{"compound": "(110)-oriented sphalerite-type CdSe surface", "system": "12.9 Å film", "method": "PBEsol", "surface energy [J/m²]": 0.3}
{"compound": "calcite-type ScBO3", "system": "germanium dopant on a boron site, 1 in 8", "method": "PBEsol", "net spin moment of the cell [μB]": 1, "largest spin moment on one atom [μB]": 0.126}
{"compound": "NbSnS3Se", "space_group": "P3m1", "system": "tantalum dopant on a niobium site, 1 in 4", "method": "PBE+D3(BJ)", "density of states within about 0.4 eV of the Fermi level [states/eV per atom]": 0.368}
{"compound": "HfSnSe2Te2", "space_group": "Pm", "system": "two-dimensional (2D) nanosheet, 2 layers", "method": "PBE+D3(BJ)", "cleavage energy [J/m²]": 0.4}
{"compound": "Ta6NiZn", "space_group": "Pm-3", "method": "optB88-vdW", "remark": "doubtful", "density of states within about 0.4 eV of the Fermi level [states/eV per atom]": 1.060}
{"compound": "(001)-oriented rutile RuO2 surface", "system": "7.7 Å film", "method": "vdW-DF-C09", "work function [eV]": 4.3, "experimental value": "RuO2 (P42/mnm): work function 5 eV (approximate, electrode)"}
{"compound": "Ti4AlSi3", "space_group": "Pm", "method": "MS2", "density of states within about 0.4 eV of the Fermi level [states/eV per atom]": 0.492}
{"compound": "rutile (TiO2)", "system": "(100) surface, 9.2 Å film", "method": "PBE", "theoretical smallest direct gap [eV]": 2.389, "experimental value": "bulk TiO2 (rutile, P42/mnm): smallest direct gap 3.2 eV"}
{"compound": "Ni2In-type MnCoGe", "method": "PBEsol", "net magnetic moment [μB per atom]": 1.0, "experimental value": "net moment 0.927 μB/atom"}
{"compound": "TaW", "space_group": "P2/m", "system": "Nb substituting for Ta (next to 2 Ta and 6 W), 1 in 16", "method": "r2SCAN", "substitution energy [eV]": 0.1}
{"compound": "Ga5P4As", "space_group": "I-4", "system": "germanium dopant on an arsenic site, 1 in 4", "method": "MS2", "theoretical widest gap near the Fermi level [eV]": 1.732, "theoretical gap between filled and empty levels [eV]": 0.000, "experimental value": "undoped GaP0.8As0.2 (alloy, F-43m): band gap 2.06 eV (polycrystal, indirect, photovoltaic and luminescence)"}
{"compound": "CuPt-ordered InGaAs2", "space_group": "R3m", "method": "HSE06", "theoretical smallest direct gap [eV]": 0.481, "experimental value": "Ga0.5In0.5As (alloy, F-43m): band gap 0.72 eV (polycrystal, 300 K, direct, n = 5e16 to 2.5e18 cm-3, photoconductivity)"}
{"compound": "(100)-oriented HfTiO4 surface", "space_group": "P-42_1m", "system": "4.8 Å film", "method": "PBE", "theoretical smallest direct gap [eV]": 3.599}
{"compound": "(110)-oriented sphalerite ZnSe surface", "system": "8.0 Å film", "method": "PBEsol", "electron affinity [eV]": 3.8, "experimental value": "electron affinity 4.12 eV ((110) face, photoemission ionisation energy minus band gap)"}
{"compound": "TiH2", "system": "(110)-cut slab, about 8 Å thick, with Lu for the outermost Ti", "method": "r2SCAN", "work function [eV]": 2.8}
{"compound": "InAlP2", "space_group": "Cm", "method": "PET-OMAD-S (machine-learned potential)", "volume [Å³ per atom]": 23}
{"compound": "Sb2SSeTe", "space_group": "R3m", "system": "two-dimensional (2D) nanosheet, 2 layers", "method": "HSE06", "theoretical smallest direct gap [eV]": 0.555}
{"compound": "(11-20)-oriented ZrTiC surface", "space_group": "R3m", "system": "8.0 Å film", "method": "PBEsol", "density of states within about 0.2 eV of the Fermi level [states/eV per atom]": 0.922}
{"compound": "ZrSiC2", "space_group": "R3m", "system": "(11-20) surface, 9.9 Å film", "method": "PBEsol", "ionization potential [eV]": 3.7}
{"compound": "(11-20)-oriented PbCdSe2 surface", "space_group": "R-3m", "system": "8.3 Å film", "method": "RPBE", "electron affinity [eV]": 3.6}
{"compound": "Pb2ZrTiO6", "space_group": "P4mm", "system": "phosphorus dopant on an oxygen site (next to 1 Zr), 16.7% P", "method": "PBE", "remark": "doubtful", "net spin moment of the cell [μB]": 0.213, "largest spin moment on one atom [μB]": 0.061}
{"compound": "TaMo2ReS4Te4", "space_group": "Pm", "method": "PBE+D3(BJ)", "density [g/cm³]": 8.110, "mean distance to the nearest neighbour [Å]": 2.504, "lattice constant a [Å]": 5.776, "lattice constant b [Å]": 3.338, "lattice constant c [Å]": 12.73, "β of the conventional cell [°]": 91.88}
{"compound": "(11-20)-oriented Cd2Mn3Te5 surface", "space_group": "R3m", "system": "6.8 Å film", "method": "PET-OMat-S (machine-learned potential)", "remark": "not the ground state", "surface energy [J/m²]": 0.3}
{"compound": "(11-20)-oriented Ni2Cu5 surface", "space_group": "R-3m", "system": "5.1 Å film", "method": "PBE", "mean distance to the nearest neighbour [Å]": 2.443, "distance between the film's outermost nuclei [Å]": 3.699, "shortest distance between two atoms [Å]": 2.390}